{"formula": "MgPb2SnTe4", "sg": "#160", "case": "-1% biaxial strain parallel to (11-20)", "xc": "HSE", "theoretical E_g (direct) [eV]": 0.896, "strain energy [meV per atom]": 1.598, "average in-plane stress (σ_xx + σ_yy)/2 (tensile > 0) [GPa]": -0.821}
{"formula": "Pb4SnTe5", "sg": "#166", "lab value": "Pb0.8Sn0.2Te (alloy, Fm-3m): band gap 0.21 eV (300 K, p-type, near-surface region, from extrapolation of capacitance curve, electrolyte capacitance-voltage)", "xc": "HSE", "theoretical E_g (direct) [eV]": 0.991}
{"formula": "Al4PAsSb2", "sg": "Amm2", "case": "on the lattice of Ga4PAsSb2", "xc": "HSE", "theoretical E_g (direct) [eV]": 1.290}
{"formula": "MoS3Se3W2", "sg": "#8", "xc": "SCAN+rVV10", "theoretical E_g (direct) [eV]": 1.649}
{"formula": "CaPbS2", "sg": "#166", "xc": "HSE", "theoretical E_g (direct) [eV]": 2.421}
{"formula": "CdPb2STe2", "sg": "#164", "xc": "HSE", "theoretical E_g (direct) [eV]": 1.262}
{"formula": "ordered InP0.4As0.4Sb0.2", "sg": "#8", "case": "-0.8% uniaxial deformation along [100]", "xc": "r2SCAN+D3(BJ)-ATM", "theoretical E_g (direct) [eV]": 0.264}
{"formula": "ordered Ga0.4Al0.6N", "sg": "#160", "case": "under an applied pressure of 2 GPa", "lab value": "Ga0.4Al0.6N (alloy, P63mc): band gap 5.0 eV (film, 10 K, band-edge photoluminescence peak)", "xc": "revPBE0", "theoretical E_g (direct) [eV]": 5.038}
{"formula": "ordered PbS0.25Se0.5Te0.25", "sg": "#160", "case": "+3% biaxial strain parallel to (11-20)", "xc": "r2SCANh", "theoretical E_g (direct) [eV]": 1.385, "strain energy [meV per atom]": 9.884, "average in-plane stress (σ_xx + σ_yy)/2 (tensile > 0) [GPa]": 1.696}
{"formula": "HfPtSi", "sg": "F-43m", "xc": "SCAN+rVV10", "theoretical E_g (direct) [eV]": 2.437}
{"formula": "FrBe2BO3F2", "sg": "R32", "case": "-1% biaxial strain in the (0001) plane", "xc": "HSE", "theoretical E_g (direct) [eV]": 7.261}
{"formula": "ordered In0.25Ga0.75Te0.5S0.5", "sg": "#156", "xc": "HSE06+D3(BJ)", "theoretical E_g (direct) [eV]": 0.690}
{"formula": "NaAg2BiBr3Cl3", "sg": "P1", "xc": "GLLB-SC", "theoretical E_g (direct) [eV]": 4.416}
{"formula": "CuLaO2", "sg": "#194", "xc": "HSE", "theoretical E_g (direct) [eV]": 4.020}
{"formula": "ordered SrBr0.75Cl1.25", "sg": "#6", "case": "under +3.6% shear between [100] and [010]", "xc": "HSE", "theoretical E_g (direct) [eV]": 6.173}
{"formula": "Ba2O6PbZr", "sg": "#225", "xc": "PBEsol0", "theoretical E_g (direct) [eV]": 4.595}
{"formula": "ordered Cd0.25Mg0.75O", "sg": "#115", "xc": "SCAN0", "theoretical E_g (direct) [eV]": 4.284}
{"formula": "N4Th3", "sg": "#166", "xc": "HSE", "theoretical E_g (direct) [eV]": 2.841}
{"formula": "alpha-PbO2-type H2Mg", "case": "starting space group Pbcn", "xc": "PBE0", "theoretical E_g (direct) [eV]": 5.607}
{"formula": "SrZrAs2O8", "sg": "C2/m", "case": "at 12 GPa", "xc": "WC", "theoretical E_g (direct) [eV]": 3.530}
{"formula": "GeO8TiZr2", "sg": "#21", "xc": "vdW-DF", "theoretical E_g (direct) [eV]": 2.952}
{"formula": "Ba2MgWO6", "sg": "Fm-3m", "case": "on the lattice of Ba2CdWO6", "xc": "LDA", "theoretical E_g (direct) [eV]": 2.751}
{"formula": "ordered CaS0.25Se0.75", "sg": "#65", "xc": "DD-RSH-CAM", "theoretical E_g (direct) [eV]": 3.674}
{"formula": "CsSe2Y", "sg": "#164", "xc": "SCAN", "theoretical E_g (direct) [eV]": 2.474}